First-principles data

Ra4TeSH4 (space group Cmmm)
functional: PBEsol
volume per atom: 26.2 Å³/atom

B2AsP (space group #115)
functional: LAK
volume per atom: 12.9 Å³/atom

MgSi2O5 (space group #63)
functional: rigid-ion Morse (force field)
remark: doubtful: it relaxed to a cell whose proportions differ from the given one's by over 8%
volume per atom: 10.1 Å³/atom

Co8Fe4Si3Ge (space group #221)
functional: PBEsol
volume per atom: 10.8 Å³/atom

Rb2TeBr4I2 (space group #12)
functional: PBEsol
volume per atom: 37.3 Å³/atom

Rh3Ta (space group #194)
functional: PBEsol
volume per atom: 14.2 Å³/atom
measured: Rh3Ta (Pm-3m): volume 14.38 Å³/atom (diffraction)

Hg3STe2 (space group #36)
functional: r2SCAN
volume per atom: 32.1 Å³/atom

InSb3Se2Te4 (space group Pm)
functional: PET-OMAD-S+D3(BJ) (machine-learned potential)
volume per atom: 27.6 Å³/atom